Simulation summary

When FeCN3H6S2 (#15) (transition: Néel) is calculated with HSE06 fit to orders, the MFA antiferromagnetic ordering temperature T_N by total-energy mapping with the HSE06 hybrid functional is 2029 K, the paramagnetic Curie temperature θp by energy-mapping analysis with HSE06 is -2037 K, the magnon band width W_mag (HSE06 fit to spin configurations) is 209 meV and the magnon velocity from HSE06 energy mapping is 87.1 km/s. We ran r2SCAN+U on the (100) surface plane of CrF7O2Tc2 (#15) and found that its surface energy per unit area is 0.8 J m⁻². When the (110) surface plane of CuMn2N4W (#82) is calculated with r2SCAN, the surface energy per unit area is 1.6 J m⁻². When Cr6Pt (I4/mmm) is calculated with r2SCAN, the formation energy per atom is 0.0 eV atom⁻¹. When AgBi2S6Ta (#4) is calculated with r2SCAN+rVV10, the calculated min. direct gap is 1.13 eV. When CaCuS2Sn (#129) is calculated with r2SCAN, the formation energy per atom is -1.0 eV atom⁻¹. We ran PBEsol on CuNi4 (#166) and found that its average volume per atom is 11 Å³ per atom. We ran r2SCAN on Ti3VNi2 (Fd-3m) and found that its theoretical density is 6.06 g cm⁻³, its formation energy with respect to competing phases is 38 meV per atom, its energy of cohesion is 4.91 eV atom⁻¹ and its density of states at the Fermi level is 1.22 per eV per atom. We ran PET-MAD, harmonic, on a structure that the potential relaxed and DFT didn't on OsPdS3 (#10) and found that its MLIP-predicted lowest ω_opt(Γ) (< 0 if imaginary) is -6 cm-1, its ω_max(Γ) (MLIP, no LO-TO splitting) is 493 cm-1, its phonon ω_min over cell-doubling q (ML potential, < 0 if imaginary) is -22 cm-1, its largest imaginary phonon frequency from a machine-learning potential (given as negative, 0 if none) is -22 cm-1 and its maximum phonon frequency (machine-learning potential) is 493 cm-1. When Ni2O3 (#43) (double counting: following, bands: r2scan, kelvin: 600) is calculated with r2SCAN+DMFT at 600 K, the fraction of states at the poorer edge of the gap from a single magnetic species in dynamical mean-field theory is 57 %. We ran r2SCAN on B2Mo7 (#127) and found that its formation energy per atom is 0.1 eV atom⁻¹. When Co3Sc2Si5 (#15) is calculated with r2SCAN, the theoretical density is 4.99 g cm⁻³, the formation energy with respect to competing phases is -3 meV per atom, the energy of cohesion is 5.24 eV atom⁻¹ and the density of states at the Fermi level is 0.28 per eV per atom. We ran r2SCAN on La2MoO6 (#174) (no spin) and found that its average volume per atom is 15 Å³ per atom. As measured, La2MoO6 (I-42m) has a volume of 14.85 Å³/atom (diffraction). We ran r2SCAN on CaMg15Si8 (#216) (temperature: 300, doping: 20) and found that its n-type conductivity mass at 300 K and a doping level of 10²⁰ cm⁻³ is 0.40 m0, its complexity factor (n-type, 10²⁰ carriers/cm³, 300 K) is 3.5, its (S²σ)_max for electron doping (CRTA, τ = 10 fs, T = 300 K) is 10.2 μW/(cm K²), its maximum n-type power factor along the best axis at 300 K (τ = 10 fs) is 10.2 μW/(cm K²), its n-type power factor anisotropy at 300 K (best-axis peak over worst-axis value at the same doping) is 1.0 and its conductivity effective mass at a hole concentration of 10²⁰ cm⁻³ and 300 K is 0.47 m0. We ran r2SCAN on HfMnN2 (#186) and found that its max. atomic moment is 3.64 Bohr magnetons, its saturation magnetization is 0.00 T and its energetic preference for ferromagnetism over the lowest-lying alternative ordering is -314 meV per magnetic atom. We ran r2SCAN+rVV10 on CsMo2O8Y (#49) and found that its formation energy per atom is -2.7 eV atom⁻¹. When In2O (Imma) is calculated with r2SCAN, the calculated band gap is 0.0 eV. We ran r2SCAN on B2MoO6 (#8) and found that its average volume per atom is 15 Å³ per atom. When LuVBi2 (P-3m1) is calculated with r2SCAN+rVV10, the formation energy per atom is -0.4 eV atom⁻¹. We ran r2SCAN+rVV10 on B8O3S6 (#5) (no spin) and found that its average volume per atom is 14 Å³ per atom. We ran r2SCAN on the (10-11) surface plane of NO3ScY2 (#160) and found that its surface energy per unit area is 1.2 J m⁻². When O4SiV2 (#74) is calculated with r2SCAN, the elastic shear modulus is 88 GPa and the E is 229 GPa. We ran r2SCAN+rVV10 on Mn2S4V (#11) and found that its max. atomic moment is 4.13 Bohr magnetons, its saturation magnetization is 0.00 T, its abs(P(EF)) is 0.00 % and its energetic preference for ferromagnetism over the lowest-lying alternative ordering is -65 meV per magnetic atom. When Au3O6Y (#2) is calculated with r2SCAN, the net magnetic moment μ is 0.0 μB/atom. We ran r2SCAN on the (10-10) surface of FeIr2B (P63/mmc) and found that its vacuum work function is 5.3 eV. We ran r2SCAN+rVV10 on CrFe3As3 (Pnma) and found that its max. atomic moment is 3.03 Bohr magnetons, its saturation magnetization is 0.00 T, its abs(P(EF)) is 0.00 % and its energetic preference for ferromagnetism over the lowest-lying alternative ordering is -38 meV per magnetic atom. When Bi2Hf2Si3 (#63) is calculated with r2SCAN+rVV10, the net magnetic moment μ is 0.0 μB/atom. When the (151) surface plane of Ni2Pd4Sc (#65) is calculated with r2SCAN, the vacuum work function is 4.4 eV. We ran r2SCAN on Al4CrMo (#47) (no spin) and found that its calculated band gap is 0.0 eV. When Ba2Se5V2 (#2) is calculated with r2SCAN (remark: the magnetic order is undecided), the max. atomic moment is 2.03 Bohr magnetons, the saturation magnetization is 0.19 T, the abs(P(EF)) is 94 % and the energetic preference for ferromagnetism over the lowest-lying alternative ordering is 0.0 meV per magnetic atom. When FeO4Os (#13) is calculated with r2SCAN, the formation energy per atom is -1.4 eV atom⁻¹. We ran r2SCAN+rVV10 on AgGaO2Sn (#1) (no spin) and found that its formation energy per atom is -1.3 eV atom⁻¹.